First-principles data

CaC$_{6}$ (Pm$\bar{3}$m, no. 221) | MACE-MPA-0 (machine-learned potential) | bulk elastic modulus 271 GPa; vs experiment: CaC6 (rhombohedral, R-3m): bulk modulus 119 GPa (300 K, synchrotron x-ray diffraction in diamond-anvil cell)
RhIrAl$_{2}$ (P4/mmm, no. 123) | GGA-PBEsol | bulk elastic modulus 230 GPa